Simulation summary

Li3ErBi2 (P-3m1) was studied in SevenNet-0 (machine-learned potential), where its volume equals 22.7 Å³/atom. Within GGA-PBEsol, LuCl3 (lutetium chloride) (No. 176) (on the lattice of NpCl3) is found to have a calculated smallest direct gap of 4.444 eV. Within GGA-PBEsol, CsRbV2N4 (No. 216) (-2.4% biaxial strain in the (001) plane) is found to have an energy relative to the unstrained cell of 7.701 meV/atom and a mean in-plane stress, positive in tension of -2.912 GPa. Within HSE06, Zr3Pt4P4 (No. 121) is found to have a calculated smallest direct gap of 1.263 eV and a hole mass (harmonic mean over directions) of 0.303 m_e. Within r²SCAN, Zr2Al3 (No. 43) (-3% biaxial strain in the (001) plane) is found to have a volume of 17.8 Å³/atom. Within LDA, Nb3W4Mo (No. 123) (-3% uniaxial strain along [110]) is found to have a reflectance at 589 nm of 56.65 %, an extinction coefficient at 589 nm of 3.455, a refractive index at 193 nm of 0.994 and an extinction coefficient at 193 nm of 2.886. PuSi (plutonium monosilicide) (No. 221) was studied in HSE06, where its net moment equals 2.64 μB/atom. Experiment gives PuSi (Pnma) a saturation moment per atom of 0.165 μB (saturation magnetisation). Within GGA-PBEsol, Mn6O (No. 162) (-2.25% uniaxial strain along [11-20]) is found to have a density of states within about 0.2 eV of the Fermi level of 1.175 states/eV per atom, an energy relative to the unstrained cell of 4.591 meV/atom and a uniaxial stress, positive in tension of -6.451 GPa. Within AM05, Pt7In3 (No. 12) is found to have a density of states within about 0.2 eV of the Fermi level of 0.555 states/eV per atom. Within r²SCAN, Ba2SrAl2As4 (C2/m) is found to have an energy of formation of -1.16 eV/atom. Within GGA-PBEsol, Cs3RuO4 (No. 139) is found to have a density of states within about 0.2 eV of the Fermi level of 0.649 states/eV per atom, a spin polarisation near the Fermi level of 98.66 % and a largest spin moment on one atom of 0.585 μB. Within mBEEF, GdH3 (P63/mmc) (+2% biaxial strain in the (0001) plane) is found to have a net moment of 1.75 μB/atom. Within LAK, AsSnPS6 (No. 146) is found to have a calculated band gap of 0.67 eV. C6H14Cl4CoN2 (No. 14) was studied in r2SCAN+rVV10, where its net moment equals 0.11 μB/atom. Cu3S2Se (R3m) was studied in r2SCAN+SOC, where its density of states within about 0.2 eV of the Fermi level equals 0.781 states/eV per atom. Within HSE06, TaN (P-62m) (+3.6% shear strain between [1-100] and [11-20]) is found to have a calculated band gap of 0.00 eV. Measurements on unstrained TaN (ε, hexagonal, P-62m) find a band gap of 0 eV (a metal, no gap). Fe8Co4PbGe3 (No. 215) was studied in GGA-PBEsol, where its bulk modulus equals 207 GPa. Within GGA-PBEsol, Ta8N (P42/mnm) is found to have an elastic constant C33 of 326.2 GPa, an elastic constant C44 of 89.98 GPa, a Poisson's ratio (Hill average) of 0.340, a longitudinal speed of sound in a polycrystal of 4.533 km/s, a transverse speed of sound in a polycrystal of 2.234 km/s and an elastic Debye temperature of 294.5 K. MgCoSn2O6 (No. 146) was studied in GGA-PBEsol, where its volume equals 11.3 Å³/atom. Na8Mo2N4SO3 (No. 1) was studied in sX-LDA, where its calculated band gap equals 2.89 eV. SrAgPb (No. 189) was studied in r2SCAN+SOC, where its volume equals 28.2 Å³/atom. Within r²SCAN, Ce2CuO4 (I4/mmm) (remark: doubtful: it includes the strain energy of another functional's geometry) is found to have an energy of formation of -3.01 eV/atom. Within r²SCAN, Ba2IrPtIn4 (Amm2) (-1% uniaxial strain along [010]) is found to have a lattice constant a of 8.148 Å, a lattice constant b of 4.471 Å, a lattice constant c of 11.69 Å, a density of 8.742 g/cm³, a mean distance to the nearest neighbour of 2.899 Å and a shortest distance from Ba to its first shell of neighbours of 3.171 Å. TlSnSbBr6 (No. 149) was studied in PET-OMAD-S (machine-learned potential), where its elastic constant C44 equals 6.48 GPa, its Poisson's ratio (Hill average) equals 0.377, its longitudinal speed of sound in a polycrystal equals 2.064 km/s, its transverse speed of sound in a polycrystal equals 0.916 km/s and its elastic Debye temperature equals 92.60 K.